{"compound": "Ca1 N1 Ni1", "space_group": "P42/mmc", "method": "r2SCAN", "mean atomic volume [Å^3/atom]": 14.6, "experiment": "volume 14.98 Å³/atom (diffraction)"}
{"compound": "As2 Be3 Se2 Si1", "space_group": "P-4m2", "method": "r2SCAN", "mean atomic volume [Å^3/atom]": 18.1}
{"compound": "As1 Ru1 Se1", "space_group": "P21/c", "method": "r2SCAN+rVV10", "mean atomic volume [Å^3/atom]": 17.6}
{"compound": "B6 Ga1 O18 Sr6 Y1", "space_group": "R-3", "method": "r2SCAN", "mean atomic volume [Å^3/atom]": 12.2}
{"compound": "HfBeSn", "space_group": "P-6m2", "method": "optB86b-vdW", "mean atomic volume [Å^3/atom]": 17.4}
{"compound": "Cu1 Sc2 Tc1", "space_group": "P4/mmm", "method": "r2SCAN", "mean atomic volume [Å^3/atom]": 17.0}
{"compound": "Ag1 Li1 Mg1 Si1", "space_group": "F-43m", "method": "r2SCAN+rVV10", "mean atomic volume [Å^3/atom]": 15.6}
{"compound": "ordered NaGa0.5Al0.5Sn2", "space_group": "P21", "method": "r2SCAN", "mean atomic volume [Å^3/atom]": 27.2}